compound; symmetry; case; functional; remark; result; experimental value
cubic Y3TiO; Pm-3m; -; r2SCAN+SOC; -; "electronic density of states near the Fermi level (within about 0.2 eV) 0.828 states/eV per atom; largest single-site spin moment (m_max) 1.394 μB; maximum absolute site-resolved orbital moment m_orb 0.025 μB"; -
monoclinic W2Ir3Co3; Pm; -; r2SCAN meta-GGA; -; "electronic density of states near the Fermi level (within about 0.2 eV) 0.415 states/eV per atom; spin polarization near E_F 10.24 %; largest single-site spin moment (m_max) 1.364 μB"; -
orthorhombic hafnium triselenide; Cmcm; -; r2SCAN meta-GGA; -; computed bandgap 0.4 eV; HfSe3 (P21/m): band gap 1.02 eV
tetragonal TiAg2Al; P4/mmm; -; EAM (force field); "doubtful: it relaxed to a cell whose proportions differ from the given one's by over 8%; without LO-TO splitting"; highest phonon wavenumber at q = 0 (without LO–TO splitting) 243 cm-1; -
orthorhombic Fr3KBr4; Cmmm; uniaxial strain ∥ [010]: -1.5%; DD-r2SCANH; -; computed minimum vertical band gap 6.694 eV; -
hexagonal CrPt3; P6_3/mmc; AFM ↑↓↑↓; DFT (PBEsol); -; total magnetic moment per atom 0.0 μ_B/atom; CrPt3 (Cu3Au type, Pm-3m): saturation moment per atom 0.545 μB (0 K, ordered state)
triclinic Ti2VTe4; P-1; +2.4% equibiaxial strain in (001); DFT (PBEsol); -; computed bandgap 0.0 eV; -
C4H10; P21/c; at 2 GPa; HSE06+D3; -; "lattice parameter a 5.388 Å; b-axis lattice constant 4.892 Å; c-axis lattice parameter 7.271 Å; density ρ 1.040 g/cm3; average nearest-neighbour interatomic distance 1.091 Å; shortest H–neighbor distance in the first coordination shell 1.089 Å"; C4H10 (P21/c): a = 5.708, b = 5.174, c = 7.87 Å (65 K, neutron powder diffraction, on the paper's own axes)
LaInBi2; P6/mmm; -; MACE-MPA-0 (machine-learned potential); without LO-TO splitting; highest phonon wavenumber at q = 0 (without LO–TO splitting) 177 cm-1; -
tetragonal MnCo2Al2Ga2; P4mm; -; DFT (PBEsol); -; "lattice parameter a 3.988 Å; c-axis lattice parameter 5.691 Å; density ρ 6.719 g/cm3; average nearest-neighbour interatomic distance 2.426 Å"; -
tetragonal Hf4Fe3Pt; P4/mmm; -; r2SCAN meta-GGA; -; bulk modulus K 183 GPa; -
SbIn3S4Te2; Cm; +1.6% uniaxial strain along [001]; HSE06 hybrid DFT; -; computed minimum vertical band gap 2.342 eV; -
FeCoNi6; Cmcm; +1% biaxial strain in the (010) plane; PBEsol+DMFT; -; "largest lasting magnetic moment of any d shell in the paramagnetic regime 2.559 μB; highest instantaneous on-site magnetic moment of the d electrons 2.773 μB"; -
HgBe3S3Te; P3m1; -; HSEsol; -; computed minimum vertical band gap 1.240 eV; -
cubic Ba2IrPtSe6; Fm-3m; -; r2SCAN meta-GGA; -; "lattice parameter a 10.10 Å; density ρ 7.328 g/cm3; average nearest-neighbour interatomic distance 2.727 Å; shortest Pt–neighbor distance in the first coordination shell 2.534 Å; distance from platinum to the furthest atom in its first coordination sphere 2.534 Å"; -
tetragonal WMo4Ge3; I4/mcm; -; PET-MAD-S 1.6 (machine-learned potential); -; "arithmetic mean of the Voigt and Reuss shear moduli 105.8 GPa; Young's modulus E in the Hill approximation 270.3 GPa; elastic constant C11 388.2 GPa; elastic constant C12 126.0 GPa; elastic constant C13 119.1 GPa; elastic constant C33 322.4 GPa"; -